First-principles data

When Zr3GeO8 (I-42m) at ambient pressure is measured, the volume is 10.91 Å³/atom (diffraction).
Task: estimate the r²SCAN result for Zr$_{3}$GeO$_{8}$ [I$\bar{4}$2m] (at 1.5 GPa).
Answer: volume per atom 10.9 Å³ per atom

Q: What does HSE give for Al$_{3}$GaPd$_{4}$La$_{2}$ [P$\bar{4}$m2] (-1.2% [001] uniaxial strain)?
A: The DOS within ~0.2 eV of E$_{F}$ is 0.456 states/eV per atom, the energy relative to the unstrained structure is 0.582 meV/atom and the uniaxial stress (tension positive) is -1.005 GPa.

Q: What does SCAN+rVV10 give for PtNbSe$_{3}$Te [Cm]?
A: The DOS within ~0.2 eV of E$_{F}$ is 0.515 states/eV per atom.

Task: estimate the HSE result for Zn$_{3}$Pb$_{3}$S$_{2}$Se$_{4}$ [Cm].
Answer: volume per atom 29.0 Å³ per atom

Task: estimate the AM05 result for TaCoNiAl5 [Pmm2].
Answer: volume per atom 13.7 Å³ per atom

Task: estimate the RPA@r2SCAN result for ZnRb$_{2}$H$_{4}$ [I4/mmm] (remark: doubtful: it includes the strain energy of another functional's geometry).
Answer: formation energy per atom -0.14 eV/atom

Q: What does r²SCAN give for Fe3Pb2 [R-3m] (on the lattice of Fe3Sn2)?
A: The net spin moment is 1.41 μB per atom.

Task: estimate the MGGAC result for Al$_{2}$BeP$_{2}$ [P6$_{3}$/mmc].
Answer: DOS within ~0.2 eV of E$_{F}$ 0.048 states/eV per atom